Computed values

crystal & space group & measured & functional & computed VBM–CBM gap [eV] \\
\hline
trigonal Mo$_{32}$SeS$_{63}$ & P3m1 & - & HSE06 & 1.46 \\
Sr5Nb4O15 & P-3c1 & optical gap 4.04 eV (at an unstated temperature, from the onset of diffuse reflectance, on a powder) & DD-r²SCANH with spin-orbit coupling & 5.22 \\
tetragonal SnTiO$_{4}$ & I4$_{1}$md & - & DD-r²SCANH with spin-orbit coupling & 3.93 \\
orthorhombic SnIn$_{2}$O$_{5}$ & Pnma & - & HSE06 & 2.51 \\
monoclinic Gd$_{3}$Te$_{4}$ & C2/m & - & HSE06 & 0.00 \\
orthorhombic CdSiAsP & I2$_{1}$2$_{1}$2$_{1}$ & - & DD-r²SCANH with spin-orbit coupling & 1.91 \\
tetragonal ZnMgTe$_{2}$ & P$\bar{4}$m2 & - & HSE06 & 2.49 \\
cubic PdLiTe & F$\bar{4}$3m & - & r2SCAN & 0.00 \\